Calculations on chalcopyrite silver gallium selenide with r²SCAN yield a net magnetic moment of 0.00 μB/atom.
With r2SCAN+D4, we obtain for triclinic SCl5PO in P-1 a formation energy of -0.85 eV/atom.
Calculations on trigonal ScAgP2Se6 in P-31c with r²SCAN yield a net magnetic moment of 0.00 μB/atom.
With r²SCAN, we obtain for hexagonal Al4ZrSc in P6_3mc a volume of 17.7 Å³/atom.
With r²SCAN, we obtain for orthorhombic BeCrSi in Fdd2 (without spin polarization) a formation energy of 0.00 eV/atom.
Calculations on monoclinic Mn3Tl2Se6 in C2/m with r²SCAN yield a volume of 24.8 Å³/atom.
With r²SCAN, we obtain for orthorhombic Pd2GdS in Cmcm a formation energy of -1.15 eV/atom.
With r2SCAN+rVV10, we obtain for monoclinic VSe2I2 in C2/m a net magnetic moment of 0.00 μB/atom.
With r2SCAN+rVV10, we obtain for tetragonal Mn2ZnCs2S4 in P4_2/nnm a largest altermagnetic splitting of 0.35 eV, a mean altermagnetic splitting of 0.067 eV and a lead of the best altermagnetic order over the best other of 0.1 meV per magnetic atom.
Calculations on wurtzite-stannite Cu2ZnGeS4 in Pmn21 with HSE yield a theoretical least direct gap of 1.78 eV. Measurements on Cu2ZnGeS4 (Pmn21) find a smallest direct gap of 2.38 eV (300 K, electrolyte electroreflectance).
With r²SCAN, we obtain for tetragonal Mg3SiS4Br2 in I4_1/amd a formation energy of -1.34 eV/atom.
With PBEsol+DMFT at 600 K with a fixed double counting, we obtain for ScCo2 in Fd-3m (double counting: fixed, kelvin: 600) a magnetic ions' share of the states at the poorer edge of the gap by DMFT, taken as 0 if there is no gap or a wide band sets it of 0.0 %.
With r2SCAN+U, we obtain for MnGa2O4 in Imma a largest atomic moment of 4.17 μB, a magnetisation of 0.00 T and a lead of parallel spins over the best other order of -40 meV per magnetic atom. Experimentally, MnGa2O4 (spinel, Fd-3m) has an ordered moment of 3.6 μB (for Mn, Mn2+ on tetrahedral A sites, neutron diffraction).
With r2SCAN+U with independent particles and HSE06's gap, where absorption reaches 1 per μm, we obtain for orthorhombic MnAgF3 in Cmcm (gap: HSE06, wavelength: 589, thickness: 500) (remark: by direct transitions alone, 0.69 eV above the indirect gap) a photon energy at which absorption reaches 1 per μm of 3.41 eV.
Calculations on tetragonal MnNaK2F6 in P4/mnc with r2SCAN+U (remark: the magnetic order is undecided) yield a largest atomic moment of 3.29 μB, a magnetisation of 0.33 T and a lead of parallel spins over the best other order of 0.0 meV per magnetic atom.
Calculations on cubic Gd2C (digadolinium carbide) in Fd-3m with r²SCAN yield a shear modulus of 26 GPa and a Young's modulus of 68 GPa.
Calculations on Pb4GdTe5 in C2/m with r2SCAN+rVV10 (remark: the magnetic order is undecided) yield a largest atomic moment of 6.94 μB, a magnetisation of 0.23 T, a size of the spin polarisation at Fermi level of 25 % and a lead of parallel spins over the best other order of 1 meV per magnetic atom.
Calculations on cubic IrLiRb2Br6 in Fm-3m with r2SCAN+rVV10 yield a volume of 28.1 Å³/atom.
Calculations on orthorhombic RaCsCl3 in Pnma with HSE yield a theoretical least direct gap of 6.13 eV.
With r2SCANh, we obtain for trigonal CdAs2O6 (cadmium metaarsenate) in P-31m a volume of 11.0 Å³/atom. Experimentally, it has a volume of 10.91 Å³/atom (293 K, diffraction).
With r²SCAN, we obtain for Li2O in Pnma a formation energy of -1.89 eV/atom. In experiments on Li2O (Fm-3m), the formation enthalpy is -598 kJ/mol (298 K, Kubaschewski thermochemical tables).
Calculations on hexagonal CoSc4C2O in P6_3/mmc (without spin polarization) with r²SCAN yield a formation energy of -1.11 eV/atom.
With r2SCAN+rVV10, we obtain for monoclinic Rb(HF)F·H2O in Cc a net magnetic moment of 0.00 μB/atom.
With r2SCAN+rVV10, we obtain for tetragonal ThBi2O4F2 in I4_1/amd a net magnetic moment of 0.00 μB/atom.